| crystal | symmetry | method | volume [A^3/atom] | measured |
|---|---|---|---|---|
| HoCo2Ge2 | I4/mmm | DFT (PBEsol) | 15.1 | - |
| L12 Fe3Ge | - | r²SCAN+rVV10 | 12.2 | Fe3Ge (P63/mmc): volume 12.21 Å³/atom (diffraction) |
| CaIrIn4 | Pmma | r2SCAN meta-GGA | 23.2 | - |
| CaBi2Se4 | Pm | r2SCAN meta-GGA | 29.5 | - |
| Aurivillius-phase CaBi2Nb2O9 | - | r²SCAN+rVV10 | 13.1 | - |
| Tl2CeCu2S4 | C2/m | HSE06 hybrid DFT | 23.1 | - |
| Ca2ZnO3 | P-3m1 | r2SCAN meta-GGA | 12.2 | - |
| Li4Co3Sn3Nb2O16 | Cm | r²SCAN+U | 11.2 | - |